Simulation summary

[PBEsol] RbScS2 in R-3m: formation energy = -1.79 eV per atom
[vdW-DF-cx] cubic Hf-Rh compound Hf₂Rh in No. 227 (remark: doubtful: it includes the strain energy of another functional's geometry): formation energy = -0.59 eV per atom [experiment: formation enthalpy -201 kJ/mol (give or take 0.016)]
[PBEsol] orthorhombic Mn-Pt-Zn compound MnPt₂Zn₈ in No. 71 (remark: not the ground state): formation energy = -0.24 eV per atom
[PBEsol] rhombohedral Bi₂SbTe in No. 166: formation energy = -0.04 eV per atom
[rVV10] monoclinic NiPSe₃ (nickel phosphorus triselenide) in No. 12, two-dimensional structure, thickness 1 layer (remark: not the ground state): formation energy = -0.02 eV per atom
[PBEsol] AgCuAl2Te4 in I-42m: formation energy = -0.28 eV per atom
[PET-OMAD-S (machine-learned potential)] triclinic GaB₄As₃PSb in No. 1: formation energy = 0.00 eV per atom
[MACE-MPA-0 (machine-learned potential)] orthorhombic ordered Sc₀.₄In₀.₂Al₀.₄N in No. 44: formation energy = -1.14 eV per atom
[HSE06] monoclinic Cu₂CdGeSeS₃ in No. 8 (remark: doubtful: it includes the strain energy of another functional's geometry): formation energy = -0.50 eV per atom
[BLYP] orthorhombic ordered Hf₀.₅Ti₀.₅WO₄ in No. 71 (remark: doubtful: it includes the strain energy of another functional's geometry): formation energy = -2.69 eV per atom
[PBEsol] Sn5Si3C4Ge4 in Cm: formation energy = 0.38 eV per atom
[HSE06] monoclinic Zr₅NbC₅ (zirconium niobium carbide) in No. 12: formation energy = -0.90 eV per atom
[BLYP] triclinic Ta-Ir-Rh-Ni compound Ta₄IrRhNi₁₆ in No. 2 (remark: doubtful: it includes the strain energy of another functional's geometry): formation energy = -0.23 eV per atom
[r²SCAN+D3(BJ)-ATM] tetragonal Mg-Zn-Sn compound Mg₄ZnSn₃ in No. 123: formation energy = -0.08 eV per atom
[PBEsol] Cu3Au5In in Imm2: formation energy = -0.05 eV per atom
[PBEsol] rhombohedral Fe₂S₃ (iron(III) sulfide) in No. 167: formation energy = -0.58 eV per atom
[PBEsol] monoclinic Co-Rh-Ni-Al compound CoRhNi₄Al₈ in No. 10: formation energy = -0.69 eV per atom
[r²SCAN+D3(BJ)] monoclinic PdSnSe₃ (palladium tin selenide) in No. 11: formation energy = -0.36 eV per atom
[WC] tetragonal VN (vanadium nitride) in No. 109 (remark: doubtful: it includes the strain energy of another functional's geometry): formation energy = -1.36 eV per atom [experiment: VN (cubic, Fm-3m): formation enthalpy -217 kJ/mol]
[rev-vdW-DF2] FeCoPI in Pmm2, sheet, 1 layer: formation energy = 0.02 eV per atom
[PBEsol] FeOs3In12 in Amm2: formation energy = 0.02 eV per atom
[BEEF-vdW] orthorhombic Pd₇SnP₂ (palladium tin phosphide) in No. 69 (remark: doubtful: it includes the strain energy of another functional's geometry): formation energy = -0.45 eV per atom
[PBEsol] orthorhombic Ti-V-Pd compound Ti₂V₄Pd₃ in No. 42: formation energy = -0.16 eV per atom
[PET-OMat-S+D3(BJ) (machine-learned potential)] SrAgSbSe3 in P21/m: formation energy = -0.80 eV per atom
[HSE06] tetragonal Ta-W-Mo compound TaW₂Mo₅ in No. 131 (remark: doubtful: it includes the strain energy of another functional's geometry): formation energy = -0.08 eV per atom
[r²SCAN+rVV10] rhombohedral Ba₃W₂O₉ (barium tungsten oxide) in No. 167: formation energy = -2.98 eV per atom
[r²SCAN-L] tetragonal SrRh₂SiGe in No. 129 (remark: doubtful: it includes the strain energy of another functional's geometry): formation energy = -0.75 eV per atom
[PBEsol] tetragonal HfCoSi (hafnium cobalt silicide) in No. 129: formation energy = -0.88 eV per atom
[r²SCAN] α-quartz GeO2 in P3221: formation energy = -1.78 eV per atom [experiment: formation enthalpy -550 kJ/mol (298 K, thermochemical tables)]
[AM05] orthorhombic Pt-Ni-Cu compound PtNiCu₃ in No. 44 (remark: doubtful: it includes the strain energy of another functional's geometry): formation energy = -0.01 eV per atom
[PET-OMat-S (machine-learned potential)] orthorhombic Ca-Mg-In compound CaMgIn in No. 62: formation energy = -0.34 eV per atom
[r²SCAN] orthorhombic LaTaN₂O in No. 26: formation energy = -2.24 eV per atom